Simulation summary

r2SCAN+rVV10 gives Tl2LaP2S7 [C2/m, #12] a mean atomic volume of 25.1 A^3/atom.
r2SCAN predicts that SrCuGe2 [Cmcm] has a mean atomic volume of 20.7 A^3/atom.
r2SCAN gives La4Fe3Al16 [P4/mmm, #123] a mean atomic volume of 19.5 A^3/atom.
r2SCAN predicts that La3Ag4Zn2 [C2/m] has a mean atomic volume of 24.0 A^3/atom.
r2SCAN gives RbPdH3 [P6_3/mmc, #194] a mean atomic volume of 16.2 A^3/atom.
r2SCAN gives WMnNi14 [P4/mmm, #123] a mean atomic volume of 11.0 A^3/atom.
r2SCAN+rVV10 gives KAgCeCl6 [P-31c] a mean atomic volume of 30.2 A^3/atom.
r2SCAN gives Li2YScS4 [P2/m, #10] a mean atomic volume of 19.2 A^3/atom.
r2SCAN predicts that Nb6MoRu5 [Immm, #71] has a mean atomic volume of 15.9 A^3/atom.
r2SCAN+U gives Na2CdUCl8 [P2/m] a mean atomic volume of 27.6 A^3/atom.
r2SCAN+U gives RbCu2(SO4)2(OH)·H2O [Cm, #8] a mean atomic volume of 11.1 A^3/atom.
r2SCAN predicts that CaYCu3 [Cmcm] has a mean atomic volume of 20.4 A^3/atom.
r2SCAN predicts that In2Sn [R-3m] has a mean atomic volume of 27.1 A^3/atom.
r2SCAN predicts that HfZr3Si2 [Fmm2, #42] has a mean atomic volume of 19.2 A^3/atom.
r2SCAN+U+rVV10 predicts that Cs2VBr4 [I4/mmm, #139] has a mean atomic volume of 35.4 A^3/atom.
r2SCAN predicts that Y2Ru2Al [Cmce, #64] has a mean atomic volume of 20.0 A^3/atom.
r2SCAN predicts that HfZrPtCu [Amm2, #38] has a mean atomic volume of 18.2 A^3/atom.
r2SCAN gives V6IrPt [Pm-3, #200] a mean atomic volume of 13.6 A^3/atom.
r2SCAN+rVV10 predicts that Nb2S [P4/nmm, #129] has a mean atomic volume of 17.2 A^3/atom.
r2SCAN predicts that MgCoRhSn [F-43m] has a mean atomic volume of 15.1 A^3/atom.
r2SCAN+U gives BaYMn2O6 [C2/m, #12] a mean atomic volume of 11.6 A^3/atom. In the lab, BaYMn2O6 (P2) shows a volume of 11.58 Å³/atom (diffraction).
r2SCAN+rVV10 gives Sr2La4Sb3N2 [I4/mmm] a mean atomic volume of 29.5 A^3/atom.
r2SCAN predicts that La2Ni3RhSb4 [P-4m2, #115] has a mean atomic volume of 20.7 A^3/atom.
r2SCAN predicts that La2Cu2Al [P4/mbm, #127] has a mean atomic volume of 23.2 A^3/atom.